First-principles data

DFT-r2SCAN run on Ba3Hg2Cd6Zn4 (I4/mmm) finished: ρ_calc = 7.45 g/cm³, energy relative to competing phases = 36 meV per atom, cohesive energy (E_coh) = 1.60 eV/atom, DOS at the Fermi level = 0.66 per eV per atom
r²SCAN+U+rVV10 run on W2Cl7 (P42/mmc) finished: atomic volume = 27.2 Å^3/atom
r²SCAN+rVV10 run on Na5LiBi2 (P-4m2) finished: atomic volume = 25.6 Å^3/atom
DFT-r2SCAN run on LaGdSb4 (Cmc21) finished: ΔHf = -0.95 eV/atom
HSEsol run on monoclinic Rb₂LiAs₇ (Cm) finished: atomic volume = 28.7 Å^3/atom
DFT-HSE06 run on monoclinic Sc₂Se₂S (C2/m) finished: atomic volume = 23.6 Å^3/atom
r²SCAN+U run on rhombohedral KCrF₆ (R-3) finished: theoretical Eg^dir = 0.83 eV
r²SCAN+U run on tetragonal CrO₂ (I4/m), element: Li finished: average lithium insertion voltage = 3.97 V, interstitial lithium storage capacity = 78 mAh/g
r²SCAN+U run on AgMnF6 (P-1) finished: ΔHf = -2.08 eV/atom
DFT-HSE06 run on cubic BaLaAlTiO₆ (F-43m) finished: theoretical Eg^dir = 4.43 eV
DFT-PBE run on monoclinic RbAgHfTe₃ (P2₁/m) finished: atomic volume = 33.5 Å^3/atom [experiment: volume = 31.51 Å³/atom (diffraction)]
r²SCAN+U run on rhombohedral Mg₃FeO₄ (R-3m) (remark: the magnetic order is undecided) finished: magnetic moment per atom = 0.50 μ_B/atom
r²SCAN+U+rVV10 run on trigonal Cs₂TiVBr₆ (P-3m1) finished: ρ_calc = 4.41 g/cm³, energy relative to competing phases = 10 meV per atom
an optimally tuned hybrid (PBE-based, with a spin-orbit correction) run on monoclinic CdSeO₄·H₂O (P2₁/c) finished: theoretical Eg^dir − Eg (optimally tuned hybrid) = 0.00 eV
DFT-r2SCAN run on orthorhombic AlHTe (Cmc2₁) finished: theoretical Eg^dir = 3.21 eV
DFT-r2SCAN run on rhombohedral Na₂Mn₃Cl₈ (R-3m) finished: magnetic moment per atom = 0.38 μ_B/atom